First-principles data

formula & symmetry & case & functional & remark & cell volume per atom [Å³ per atom] & measured \\
\hline
ruthenium nickel silicide (RuNiSi$_{2}$) & P2$_{1}$, no. 4 & - & DFT (PBE) & - & 12.4 & - \\
sphalerite-type CdTe & - & - & Stillinger-Weber (force field) & - & 34.0 & volume 34.01 Å³/atom (diffraction) \\
Al$_{3}$BAs$_{4}$ & P$\bar{4}$3m, no. 215 & - & DFT (PBE) & - & 21.0 & - \\
manganese nickel gold antimonide (Mn$_{2}$NiAuSb$_{2}$) & R3m, no. 160 & - & PET-OMat-S (machine-learned potential) & - & 19.8 & - \\
Hg$_{2}$ClI & I4mm, no. 107 & uniaxial strain ε = +3% along [110] & rev-vdW-DF2 & - & 32.8 & - \\
intermetallic Cd$_{3}$In & Immm, no. 71 & uniaxial strain ε = -1.6% along [100] & PBE+D3(BJ) & - & 23.2 & - \\
RuCo4Si10 & I4/mmm & -1% biaxial strain in the (001) plane & DFT (PBE) & - & 13.2 & - \\
actinium iodide (AcI$_{3}$) & P6$_{3}$/m, no. 176 & - & PET-OMat-S (machine-learned potential) & - & 43.4 & - \\
intermetallic TaCu & R$\bar{3}$m, no. 166 & - & EAM (force field) & - & 14.3 & - \\
aluminum tantalum oxide (AlTaO$_{4}$) & P$\bar{4}$m2, no. 115 & - & PET-OMat-S (machine-learned potential) & - & 10.1 & AlTaO4 (C2/m): volume 11.73 Å³/atom (diffraction) \\
orthorhombic CrVO4 & Cmcm & - & PET-OMat-S+D3(BJ) (machine-learned potential) & not the ground state & 11.9 & volume 11.38 Å³/atom (diffraction) \\
SiO2 & Cmce & +1.5% uniaxial strain along [010] & non-SCC DFTB (tight binding) & - & 16.6 & unstrained SiO2 (P3221): volume 12.58 Å³/atom (298 K, diffraction) \\
cadmium magnesium gallium oxide (CdMgGa$_{4}$O$_{8}$) & F$\bar{4}$3m, no. 216 & under biaxial strain of +2% in the (001) plane & SevenNet-0 (machine-learned potential) & - & 11.5 & - \\
intermetallic PtCuAl & I4mm, no. 107 & under 6 GPa pressure & PET-OMat-S (machine-learned potential) & - & 13.3 & - \\
GaAl$_{4}$PAs$_{4}$ & R3m, no. 160 & under biaxial strain of -1% in the (0001) plane & DFT (r2SCAN) & - & 22.0 & - \\
hafnium zirconium vanadium oxide (HfZrV$_{2}$O$_{8}$) & P422, no. 89 & - & PET-OMat-S (machine-learned potential) & - & 10.6 & - \\
Ag2In & P63/mmc & - & PET-OMat-S (machine-learned potential) & - & 19.8 & - \\
MgZn$_{3}$S$_{3}$Se & R3m, no. 160 & uniaxial strain ε = +1.5% along [1$\bar{1}$00] & DFT (PBEsol) & - & 20.9 & - \\
ZrGe & Pnma & - & PET-MAD-S 1.6 (machine-learned potential) & - & 18.9 & - \\
CuAu-ordered InGaSb2 & P-4m2 & - & DFT (PBEsol) & - & 31.5 & - \\
tetragonal CaTiO3 & I4/mcm & - & rigid-ion Morse (force field) & - & 11.3 & volume 11.76 Å³/atom (298 K, diffraction) \\
CuPt-ordered In$_{2}$AsSb & - & - & PBE+rVV10L & - & 32.5 & - \\
zirconium niobium ruthenium silicide (ZrNbRu$_{2}$Si$_{2}$) & Pm, no. 6 & under 8 GPa pressure & DFT (r2SCAN) & - & 14.8 & - \\
La2CuTiS6 & Fm-3m & - & MACE-MPA-0 (machine-learned potential) & - & 20.9 & - \\
S & Pbam, no. 55 & - & DFT-LDA & - & 19.0 & S (Fddd): volume 25.76 Å³/atom (298 K, diffraction) \\
yttrium aluminum nitride (Y$_{3}$AlN$_{4}$) & R$\bar{3}$m, no. 166 & - & DFT (PBE) & - & 13.2 & - \\
alpha-ZrSi & Pnma & - & DFT (PBE) & - & 17.8 & volume 17.41 Å³/atom (diffraction) \\
BaTeSe & Fmmm & -0.5% biaxial strain in the (010) plane & DFT (PBEsol) & - & 33.9 & - \\
calcium magnesium copper oxide (CaMgCuO$_{3}$) & Imm2, no. 44 & under 12 GPa pressure & DFT (PBEsol) & - & 10.2 & - \\
tin germanide (SnGe) & P6$_{3}$mc, no. 186 & uniaxial strain ε = +1.6% along [11$\bar{2}$0] & GFN1-xTB (tight binding) & - & 28.4 & - \\
intermetallic TiAu$_{2}$ & I4/mmm, no. 139 & - & DFT (PBE) & - & 17.3 & volume 16.74 Å³/atom (diffraction) \\
TaTiNb2Cu4 & P4mm & at 16 GPa & DFT (r2SCAN) & - & 13.6 & - \\